Computed values

ordered YGa0.5In0.5N2 in No. 160; PBEsol; E_f: -0.89 eV/atom
ordered Ge0.5Sn0.5S2, atomically thin sheet; PBEsol; average two-dimensional elastic modulus E_2D: 78.88 N/m
ordered Si0.5Ge0.5 in No. 156, at 2 GPa; GFN1-xTB (tight binding); computed minimum direct band gap: 0.698 eV
MgSn4S3Se2 in No. 8; SevenNet-0 (machine-learned potential); cell volume per atom: 25.1 Å³/atom
B4N2PAs in No. 44; PBE+D3(BJ); cell volume per atom: 12.7 Å³/atom
La2PbSiO6 in No. 87; MACE-MPA-0 (machine-learned potential); lowest optical-branch frequency at the BZ center (negative for an imaginary mode): -160.1 cm-1
ZrSn2S6 in No. 12, -2.25% (001) biaxial strain; GLLB-SC; m_h* (harmonic average over directions): 0.582 m_0
Ga3PSb2 in P3m1, +2% uniaxial strain along [11-20]; PET-OMAD-S (machine-learned potential); energy relative to the unstrained structure: 2.278 meV atom⁻¹; σ_uniaxial (tensile > 0): 1.440 GPa
In3PAsSb in Imm2; revPBE+D3(BJ); cell volume per atom: 29.5 Å³/atom
TiTaCo6 in No. 123, uniaxial strain ∥ [100]: +3.6%, transverse dimensions constant; LDA; mean nearest-neighbor separation: 2.480 angstrom; shortest Ti–X distance (X in the first shell): 2.467 angstrom; longest Ti–X distance (X = first-shell neighbor): 2.542 angstrom
Zr2NiP in No. 11; r2SCAN; DOS near E_F (about ±0.2 eV): 0.640 states/eV per atom
CaMnF4 in No. 140; PBE; lowest optical-branch frequency at the BZ center (negative for an imaginary mode): -72.40 cm-1
pyrite-type palladium diselenide; SCAN; computed electronic band gap: 0.00 eV [experimental value: PdSe2 (distorted pyrite-type orthorhombic, Pbca): band gap 0.4 eV]
rubidium azide in No. 123; PET-OMAD-S (machine-learned potential); cell volume per atom: 19.2 Å³/atom
Mg4As2Se in No. 123; PBE+D4 (remark: doubtful: it includes the strain energy of another functional's geometry); E_f: -0.51 eV/atom
V4Hf2C5 in No. 166; PET-OMat-S (machine-learned potential); bulk elastic modulus: 233 GPa
Hf3N2O3 in Cmcm, +1.5% uniaxial strain along [001]; r2SCAN; length of lattice vector a: 4.002 angstrom; b: 10.44 angstrom; c-axis lattice parameter: 10.64 angstrom; mass density: 9.132 g/cm^3; mean nearest-neighbor separation: 2.078 angstrom; shortest O–X distance (X in the first shell): 2.056 angstrom
ordered In0.5Ga0.25Al0.25P in No. 115, -0.5% (001) biaxial strain; r2SCAN; cell volume per atom: 22.8 Å³/atom
lithium indate in No. 194; revPBE (remark: doubtful); m_h* (harmonic average over directions): 1.872 m_0
Hf3Zr3O2 in C2, -2% biaxial strain in the (001) plane; PBE; DOS near E_F (about ±0.2 eV): 0.668 states/eV per atom; energy relative to the unstrained structure: 12.01 meV atom⁻¹; mean in-plane normal stress in the tension-positive convention: -5.413 GPa
Nb2TiVO8 in C2/m; PBEsol; cell volume per atom: 10.9 Å³/atom
high-temperature tetragonal niobium oxide phosphate; PBE; computed electronic band gap: 3.26 eV
Sc4RuZnGa2 in No. 166, uniaxial strain ∥ [0001]: -2.25%, transverse dimensions constant; PET-OMAD-S (machine-learned potential); energy relative to the unstrained structure: 5.823 meV atom⁻¹; σ_uniaxial (tensile > 0): -4.894 GPa
Sn2SiC in No. 160; LDA; cell volume per atom: 19.0 Å³/atom
IrRhNiAl3 in No. 99; PET-OMat-S (machine-learned potential) (remark: without LO-TO splitting); highest-frequency Γ mode without LO–TO splitting: 393 cm-1
Cu2NiPbS4 in I-4, +0.8% uniaxial strain along [001]; PBEsol; cell volume per atom: 19.1 Å³/atom
sodium bromide in No. 194, input structure in space group P-62m; PBE; computed electronic band gap: 3.50 eV [experimental value: NaBr (Fm-3m): band gap 7.7 eV (single crystal)]
ordered Mo0.25W0.75Se2, atomically thin sheet, +2% in-plane biaxial strain; r2SCAN; ionization energy: 5.49 eV
ordered ZnS0.25Se0.5Te0.25 in No. 6; Stillinger-Weber (force field); cell volume per atom: 23.5 Å³/atom
wurtzite indium(III) antimonide, +2% (10-10) biaxial strain; PBE (remark: without LO-TO splitting); highest-frequency Γ mode without LO–TO splitting: 162 cm-1 [experimental value: unstrained InSb (F-43m): highest zone-centre phonon 179.5 cm⁻¹ (300 K, THz-TDS and far-FTIR reflectivity)]
PbSi5N8 in No. 82; PBEsol; computed electronic band gap: 1.91 eV
BaCaTiO4 in No. 107, -0.8% (100) biaxial strain; PBEsol; c-axis lattice parameter: 12.59 angstrom; mass density: 5.011 g/cm^3; mean nearest-neighbor separation: 2.109 angstrom; shortest Ba–X distance (X in the first shell): 2.482 angstrom; longest Ba–X distance (X = first-shell neighbor): 2.776 angstrom; strain component in the direction normal to (100): 0.536 %